Computed values

fcc Pd, uniaxial [111] strain of +0.8% by BLYP → resistivity times mean free path, ρλ (in the basal plane) 4.760 10⁻¹⁶ Ω m², resistivity times mean free path, ρλ (along c) 5.199 10⁻¹⁶ Ω m², energy relative to the unstrained cell 0.407 meV/atom, uniaxial stress, positive in tension 0.950 GPa
rhombohedral SiB (R3m, rhombohedral) by PBEsol → resistivity times mean free path, ρλ (in the basal plane) 6.290 10⁻¹⁶ Ω m², resistivity times mean free path, ρλ (along c) 6.078 10⁻¹⁶ Ω m²
trigonal AgCu$_{3}$Pt$_{2}$ (P3m1, trigonal) by PBEsol → resistivity times mean free path, ρλ (in the basal plane) 7.316 10⁻¹⁶ Ω m², resistivity times mean free path, ρλ (along c) 13.60 10⁻¹⁶ Ω m², Poisson's ratio (Hill average) 0.338, longitudinal speed of sound in a polycrystal 4.562 km/s, transverse speed of sound in a polycrystal 2.256 km/s, elastic Debye temperature 315.8 K
tetragonal ScZr$_{2}$Mg (I-4m2, tetragonal) by r2SCAN → resistivity times mean free path, ρλ (in the basal plane) 12.76 10⁻¹⁶ Ω m², resistivity times mean free path, ρλ (along c) 13.78 10⁻¹⁶ Ω m²
rhombohedral Ba$_{2}$NiGe (R3m, rhombohedral) by r2SCAN → resistivity times mean free path, ρλ (in the basal plane) 32.29 10⁻¹⁶ Ω m², resistivity times mean free path, ρλ (along c) 67.13 10⁻¹⁶ Ω m²
ZrIn2Ga (I4/mmm) by r2SCAN → resistivity times mean free path, ρλ (in the basal plane) 17.30 10⁻¹⁶ Ω m², resistivity times mean free path, ρλ (along c) 19.10 10⁻¹⁶ Ω m²
NbPtCu (P-6m2) by r2SCAN → resistivity times mean free path, ρλ (in the basal plane) 9.118 10⁻¹⁶ Ω m², resistivity times mean free path, ρλ (along c) 6.025 10⁻¹⁶ Ω m²
rhombohedral BaLaTe$_{2}$ (R-3m, rhombohedral) by r2SCAN → resistivity times mean free path, ρλ (in the basal plane) 23.13 10⁻¹⁶ Ω m², resistivity times mean free path, ρλ (along c) 25.02 10⁻¹⁶ Ω m²
tetragonal WIr (P4/mmm, tetragonal) by r2SCAN → resistivity times mean free path, ρλ (in the basal plane) 7.577 10⁻¹⁶ Ω m², resistivity times mean free path, ρλ (along c) 10.17 10⁻¹⁶ Ω m²
rhombohedral Ti$_{2}$AuC (R3m, rhombohedral) by r2SCAN → resistivity times mean free path, ρλ (in the basal plane) 9.534 10⁻¹⁶ Ω m², resistivity times mean free path, ρλ (along c) 15.61 10⁻¹⁶ Ω m²
hexagonal Pd$_{5}$In (P-6m2, hexagonal) by PBEsol → resistivity times mean free path, ρλ (in the basal plane) 8.659 10⁻¹⁶ Ω m², resistivity times mean free path, ρλ (along c) 16.05 10⁻¹⁶ Ω m², Poisson's ratio (Hill average) 0.401, longitudinal speed of sound in a polycrystal 4.329 km/s, transverse speed of sound in a polycrystal 1.761 km/s, elastic Debye temperature 237.7 K
tetragonal WVIr$_{2}$ (P4/mmm, tetragonal) by r2SCAN → resistivity times mean free path, ρλ (in the basal plane) 5.713 10⁻¹⁶ Ω m², resistivity times mean free path, ρλ (along c) 9.151 10⁻¹⁶ Ω m²
NbRuCu2 (P4/mmm), on the lattice of NbRuIr2 by r2SCAN → resistivity times mean free path, ρλ (in the basal plane) 9.072 10⁻¹⁶ Ω m², resistivity times mean free path, ρλ (along c) 20.38 10⁻¹⁶ Ω m²
tetragonal MoCo$_{2}$B$_{2}$ (I4/mmm, tetragonal) by PBEsol → resistivity times mean free path, ρλ (in the basal plane) 9.627 10⁻¹⁶ Ω m², resistivity times mean free path, ρλ (along c) 4.953 10⁻¹⁶ Ω m², Poisson's ratio (Hill average) 0.257, longitudinal speed of sound in a polycrystal 8.165 km/s, transverse speed of sound in a polycrystal 4.669 km/s, elastic Debye temperature 739.4 K
tetragonal BaMgPt$_{2}$Al (I-4m2, tetragonal) by PBEsol → resistivity times mean free path, ρλ (in the basal plane) 13.74 10⁻¹⁶ Ω m², resistivity times mean free path, ρλ (along c) 17.00 10⁻¹⁶ Ω m², Poisson's ratio (Hill average) 0.345, longitudinal speed of sound in a polycrystal 3.668 km/s, transverse speed of sound in a polycrystal 1.785 km/s, elastic Debye temperature 215.8 K
hexagonal WTaCu$_{2}$ (P-6m2, hexagonal), using the TiTaCu$_{2}$ cell parameters by PBEsol → resistivity times mean free path, ρλ (in the basal plane) 6.553 10⁻¹⁶ Ω m², resistivity times mean free path, ρλ (along c) 13.72 10⁻¹⁶ Ω m²
LaYPd2Ga2 (P-3m1) by PBEsol → resistivity times mean free path, ρλ (in the basal plane) 13.44 10⁻¹⁶ Ω m², resistivity times mean free path, ρλ (along c) 12.77 10⁻¹⁶ Ω m², Poisson's ratio (Hill average) 0.382, longitudinal speed of sound in a polycrystal 3.848 km/s, transverse speed of sound in a polycrystal 1.682 km/s, elastic Debye temperature 206.6 K
fcc Cu, uniaxial [001] strain of +2% by PBEsol → resistivity times mean free path, ρλ (in the basal plane) 6.552 10⁻¹⁶ Ω m², resistivity times mean free path, ρλ (along c) 6.469 10⁻¹⁶ Ω m², energy relative to the unstrained cell 1.138 meV/atom, uniaxial stress, positive in tension 1.748 GPa
tetragonal BaMgPt$_{2}$In (I-4m2, tetragonal) by PBEsol → resistivity times mean free path, ρλ (in the basal plane) 14.26 10⁻¹⁶ Ω m², resistivity times mean free path, ρλ (along c) 16.99 10⁻¹⁶ Ω m², Poisson's ratio (Hill average) 0.364, longitudinal speed of sound in a polycrystal 3.406 km/s, transverse speed of sound in a polycrystal 1.576 km/s, elastic Debye temperature 186.3 K
BaSrZn2 (P4/mmm) by r2SCAN → resistivity times mean free path, ρλ (in the basal plane) 14.70 10⁻¹⁶ Ω m², resistivity times mean free path, ρλ (along c) 19.93 10⁻¹⁶ Ω m²
face-centered cubic Au, biaxially strained by +1.5% in the (111) plane by r2SCAN → resistivity times mean free path, ρλ (in the basal plane) 8.589 10⁻¹⁶ Ω m², resistivity times mean free path, ρλ (along c) 8.465 10⁻¹⁶ Ω m²
tetragonal MgLaPd$_{2}$Ga (I-4m2, tetragonal) by PBEsol → resistivity times mean free path, ρλ (in the basal plane) 11.16 10⁻¹⁶ Ω m², resistivity times mean free path, ρλ (along c) 18.40 10⁻¹⁶ Ω m², Poisson's ratio (Hill average) 0.401, longitudinal speed of sound in a polycrystal 3.968 km/s, transverse speed of sound in a polycrystal 1.617 km/s, elastic Debye temperature 201.0 K
Ru2CuNi (P4mm), on the lattice of Ru2PtNi by PBEsol → resistivity times mean free path, ρλ (in the basal plane) 5.429 10⁻¹⁶ Ω m², resistivity times mean free path, ρλ (along c) 10.02 10⁻¹⁶ Ω m²
NiZnSi (P42/mmc) by PBEsol → resistivity times mean free path, ρλ (in the basal plane) 7.915 10⁻¹⁶ Ω m², resistivity times mean free path, ρλ (along c) 8.517 10⁻¹⁶ Ω m², Poisson's ratio (Hill average) 0.329, longitudinal speed of sound in a polycrystal 5.871 km/s, transverse speed of sound in a polycrystal 2.962 km/s, elastic Debye temperature 413.5 K
tetragonal Ti$_{2}$NbNi (P4/mmm, tetragonal) by r2SCAN → resistivity times mean free path, ρλ (in the basal plane) 5.948 10⁻¹⁶ Ω m², resistivity times mean free path, ρλ (along c) 14.56 10⁻¹⁶ Ω m²
tetragonal ZrIn$_{2}$Si (I4/mmm, tetragonal) by r2SCAN → resistivity times mean free path, ρλ (in the basal plane) 12.71 10⁻¹⁶ Ω m², resistivity times mean free path, ρλ (along c) 10.05 10⁻¹⁶ Ω m²
hexagonal HfIrGe (P-6m2, hexagonal) by PBEsol → resistivity times mean free path, ρλ (in the basal plane) 14.68 10⁻¹⁶ Ω m², resistivity times mean free path, ρλ (along c) 6.288 10⁻¹⁶ Ω m², Poisson's ratio (Hill average) 0.306, longitudinal speed of sound in a polycrystal 4.635 km/s, transverse speed of sound in a polycrystal 2.451 km/s, elastic Debye temperature 322.6 K [expt.: HfIrGe (Pnma): Debye temperature 301 K (polycrystal, calorimetric, T^3 term of low-temperature specific heat)]
tetragonal CaPdAuAg (I-4m2, tetragonal) by r2SCAN → resistivity times mean free path, ρλ (in the basal plane) 16.43 10⁻¹⁶ Ω m², resistivity times mean free path, ρλ (along c) 13.43 10⁻¹⁶ Ω m²
AuMgCu2 (P4/mmm, #123) by r2SCAN → resistivity times mean free path, ρλ (in the basal plane) 8.098 10⁻¹⁶ Ω m², resistivity times mean free path, ρλ (along c) 7.280 10⁻¹⁶ Ω m²
body-centered cubic Nb, uniaxial [001] strain of -0.75% by r2SCAN → resistivity times mean free path, ρλ (in the basal plane) 3.979 10⁻¹⁶ Ω m², resistivity times mean free path, ρλ (along c) 3.925 10⁻¹⁶ Ω m², energy relative to the unstrained cell 0.539 meV/atom, uniaxial stress, positive in tension -1.184 GPa
tetragonal Mg$_{2}$ScAg (P4mm, tetragonal), using the Mg$_{2}$ScCu cell parameters by PBEsol → resistivity times mean free path, ρλ (in the basal plane) 10.34 10⁻¹⁶ Ω m², resistivity times mean free path, ρλ (along c) 12.08 10⁻¹⁶ Ω m²
tetragonal Pt$_{5}$Rh (P4/mmm, tetragonal) by PBEsol → resistivity times mean free path, ρλ (in the basal plane) 3.918 10⁻¹⁶ Ω m², resistivity times mean free path, ρλ (along c) 5.610 10⁻¹⁶ Ω m², Poisson's ratio (Hill average) 0.366, longitudinal speed of sound in a polycrystal 4.473 km/s, transverse speed of sound in a polycrystal 2.056 km/s, elastic Debye temperature 281.1 K